Computed values

Calculations on Se substituting for Sb (site 1 of 3) in In8P5Sb3 (P1) (1 in 6) with r²SCAN+SOC (remark: doubtful: it includes the strain energy of another functional's geometry) yield an energy of substitution of -0.37 eV.
With r²SCAN, we obtain for a V(La) (q = 0) center in a sheet of LaHI2 (64-atom host supercell) a total magnetization of the cell of 3 Bohr magnetons and a largest atomic spin magnetic moment of 0.618 Bohr magnetons.
With r²SCAN, we obtain for a (11-20)-oriented surface of TiMoC (R3m, No. 160) (slab thickness = 6.0 Å) a γ_surf of 3.20 J/m².
With HSE06+D3(BJ), we obtain for a 2D slab of Sb4S3Te3 (P2/m, No. 10) (3-layer-thick film) an IP of 5.03 eV.
Calculations on Sr2MgZn (R3m, No. 160) with SevenNet-0 (machine-learned potential) (remark: without LO-TO splitting) yield a highest optical phonon frequency at Γ of 237 cm-1.
Calculations on a Br(I) center in a sheet of calcium iodide (1 of 24 replaced) with HSE06 yield a calculated largest energy gap near the Fermi level of 5.105 eV and a calculated energy of the lowest unoccupied state relative to the highest occupied state of 5.105 eV.
Calculations on Mg2Nb16C9 (C2/m, No. 12) (middle one of the dopant pairs) with HSE06 yield a density of states within about 0.4 eV of the Fermi energy of 0.373 states/eV per atom.
With PBEsol+DMFT, we obtain for a Mg(Y) center in perovskite YTiO3 (1 of 8 replaced) a largest long-lived d-shell local moment in the paramagnetic state of 0.740 Bohr magnetons and a largest equal-time local magnetic moment of any d shell of 1.318 Bohr magnetons.
Calculations on Na substituting for Ca in CaSnO3 (R-3) (1 in 8) with HSE06 yield a calculated largest energy gap near the Fermi level of 4.438 eV, a calculated energy of the lowest unoccupied state relative to the highest occupied state of 0.141 eV, a total magnetization of the cell of 1 Bohr magnetons and a largest atomic spin magnetic moment of 0.111 Bohr magnetons. Measurements on undoped CaSnO3 (R-3) find a band gap of 4.4 eV (powder, optical absorption).
Calculations on Au substituting for Ru (next to 3 La and 6 Mg) in MgLaRu (P31m) (1 in 9) with MACE-MPA-0 (machine-learned potential) yield an energy of substitution of -1.74 eV.
With r²SCAN+rVV10, we obtain for a (001)-oriented surface of V3WCr (C2/m, No. 12) (slab thickness = 17.5 Å) a density of states within about 0.2 eV of the Fermi energy of 0.959 states/eV per atom.
With HSE12, we obtain for Co2HfSi2 (I4/mmm, No. 139) a density of states within about 0.4 eV of the Fermi energy of 0.255 states/eV per atom.
Calculations on the (110) surface of Ti3Au5 (P4/mmm) (7.2 Å film) with PBEsol+DMFT yield a largest long-lived d-shell local moment in the paramagnetic state of 0.784 Bohr magnetons, a largest equal-time local magnetic moment of any d shell of 1.801 Bohr magnetons and a ratio of the quasiparticle effective mass to the band mass of 1.648.
Calculations on a Re(Y) center in 2H-YCuO2 (1 of 8 replaced) with HSE06 (remark: doubtful: it includes the strain energy of another functional's geometry) yield an energy of substitution of 8.45 eV.
With r²SCAN+SOC, we obtain for Ta substituting for Ti in TiPtCu4 (F-43m) (1 in 4) an energy of substitution of 0.55 eV.
Calculations on a Sc(Ca) center in BaSrCaFeO6 (F-43m, No. 216) (1 of 4 replaced) with HSE06 (remark: doubtful: it includes the strain energy of another functional's geometry) yield an energy of substitution of -4.67 eV.
Calculations on Ba3IrO6 (C2/m) with MACE-MPA-0 (machine-learned potential) yield a volume of 17.5 Å3/atom.
Calculations on calcium nitride (C2/m, No. 12) with r²SCAN+rVV10 yield a volume of 16.9 Å3/atom.
With v2-sregTM, we obtain for a (001)-oriented surface of CsTeSe3 (P21/c, No. 14) (slab thickness = 19.6 Å) a calculated bandgap energy of 0.90 eV.
Calculations on a neutral H interstitial in Ba4Se2IBr (P2/m) (32-atom cell, from the pure elements) with rMS-RPBEl (remark: doubtful: it includes the strain energy of another functional's geometry) yield a formation energy E_f of -0.47 eV.
With PET-MAD-S 1.6 (machine-learned potential), we obtain for Ti10B5CSi4 (Pm, No. 6) a polycrystalline transverse sound velocity of 4.732 km/s and a Θ_D (elastic) of 661.0 K.
With r²SCAN, we obtain for a vanadium dopant on a Cd site in CdHg2SeTe2 (I-4m2, No. 119) (1 of 5 replaced) (remark: doubtful) an energy of substitution of 0.64 eV.
With DD-PBE0, we obtain for a Vac(Se) (q = 0) center in Ag3VSe4 (P-43m, No. 215) (32-atom host supercell) a calculated largest energy gap near the Fermi level of 1.700 eV and a calculated energy of the lowest unoccupied state relative to the highest occupied state of 1.700 eV.
Calculations on a (110)-oriented surface of HfZr3N4 (P4/mmm, No. 123) (slab thickness = 4.5 Å) with HSE06 yield a calculated bandgap energy of 0.00 eV.
Calculations on the (10-10) surface of TaTi2C3 (P-3m1) (10.7 Å film) with r²SCAN yield an E_vac − E_F of 4.13 eV.
With HISS, we obtain for ScRhNi4 (F-43m, No. 216) a density of states within about 0.4 eV of the Fermi energy of 0.559 states/eV per atom, a DOS spin polarization near E_F of -60.32 % and a largest atomic spin magnetic moment of 1.005 Bohr magnetons.
With r²SCAN+rVV10, we obtain for Fe substituting for Ni in BaNi2Ge (R-3m) (1 in 16) a density of states within about 0.4 eV of the Fermi energy of 0.646 states/eV per atom, a DOS spin polarization near E_F of -0.29 %, a total magnetization of the cell of 2.757 Bohr magnetons and a largest atomic spin magnetic moment of 2.777 Bohr magnetons.
With HSE06, we obtain for a Hf(Zr) center in Zr2IrNi3Si4 (P-4m2, No. 115) (1 of 8 replaced) a density of states within about 0.4 eV of the Fermi energy of 0.270 states/eV per atom.
Calculations on Au2ZnAt4 (P-42m, No. 111) with PBEsol yield an a-axis length of 6.478 Å and a unit-cell parameter c of 6.034 Å.
With MACE-MPA-0 (machine-learned potential), we obtain for an Ir(i) (q = 0) center in BaCaIr2N2 (P-4m2, No. 115) (24 atoms per supercell, pure elements as reference) a formation energy E_f of 2.45 eV.
Calculations on a Li(Zn) center in SrAu3Zn2 (P6/mmm, No. 191) (doped with 25% lithium) with AM05 (remark: doubtful) yield a density of states within about 0.4 eV of the Fermi energy of 0.376 states/eV per atom.
With r²SCAN, we obtain for a neutral Sn-on-Ga antisite in Y5Ga2Sn (Fmmm) (32-atom cell) a density of states within about 0.4 eV of the Fermi energy of 0.892 states/eV per atom.